Simulation summary

The (010) facet of Hg$_{2}$ZnSTe$_{2}$ (Imm2) (film thickness 8.8 Å) was studied in RPBE (remark: doubtful: it includes the strain energy of another functional's geometry), where its surface energy equals 0.01 J/m2. Ca$_{3}$La$_{3}$Pb$_{2}$ (R-3m) was studied in GGA-PBEsol, where its lattice constant a equals 6.974 Å, its lattice constant c equals 17.86 Å, its density equals 6.300 g/cm³, its mean distance to the nearest neighbour equals 3.487 Å and its mean distance from Pb to its 12 nearest neighbours equals 3.540 Å. The (100) surface of Ge2SiC (Pmn21) (4.6 Å film) was studied in DFT-LDA, where its density of states within about 0.2 eV of the Fermi level equals 0.445 states/eV per atom. Within GGA-PBE, the (11-20) facet of PbSnBi$_{2}$ (P3m1) (film thickness 7.6 Å) is found to have a mean distance to the nearest neighbour of 3.108 Å, a distance between the film's outermost nuclei of 5.126 Å and a shortest distance between two atoms of 3.068 Å. The (010) facet of Ta$_{5}$NbC$_{3}$N$_{3}$ (Amm2) (film thickness 9.1 Å) was studied in GGA-PBEsol, where its surface energy equals 3.61 J/m2. Within DFT-LDA, Ag substituting for Zn (site 1 of 2) in 4H-ZnS (P63mc) (1 in 16) is found to have a calculated widest gap near the Fermi level of 1.743 eV and a calculated gap between filled and empty levels of 0.000 eV. Experimentally, undoped ZnS (4H, P63mc) has a band gap of 3.85 eV. Within Stillinger-Weber (force field), Cd$_{8}$Zn$_{4}$Se$_{5}$S$_{3}$Te$_{4}$ (P1) is found to have a bulk modulus of 57 GPa. The (110) surface of zinc-blende NbN (F-43m) (8.4 Å film) was studied in GGA-PBE, where its surface energy equals 0.99 J/m2. Within GGA-PBE, InAlP$_{2}$ (Cm) is found to have a calculated band gap of 1.55 eV. As measured, In0.5Al0.5P (zincblende random alloy, F-43m) has a smallest direct gap of 2.6 eV (film, low-temperature optical absorption). The (001) facet of monteponite (CdO) (film thickness 18.8 Å) was studied in r2SCAN+D3(BJ), where its ionization potential equals 4.96 eV. Within GGA-PBEsol, the (110) surface of LiAuCuIn (F-43m) (6.6 Å film) is found to have a surface energy of 0.87 J/m2. Al3PAs2 (P3m1) (under +1.2% of biaxial strain in the (0001) plane ({111} on the underlying cubic axes)) was studied in PBE0, where its calculated widest gap near the Fermi level equals 2.811 eV and its calculated gap between filled and empty levels equals 2.811 eV. Within HSE06@PBE, a neutral vacancy on the hydrogen sublattice (V$_{H}$) in a sheet of Si$_{3}$H (cell size N$_{atoms}$ = 32) (remark: doubtful) is found to have a calculated widest gap near the Fermi level of 0.972 eV. A freestanding sheet of WSSe (R3m) (thickness 1 layer) was studied in PBE+D3(BJ) (remark: doubtful), where its electron effective mass equals 0.65 m_e. Within WC, HfZrTi$_{6}$Si$_{8}$ (Cmmm) is found to have a density of states within about 0.4 eV of the Fermi level of 0.576 states/eV per atom. K$_{5}$Sr$_{2}$P$_{3}$ (I4/mmm) was studied in GGA-PBE, where its elastic Debye temperature equals 232.0 K.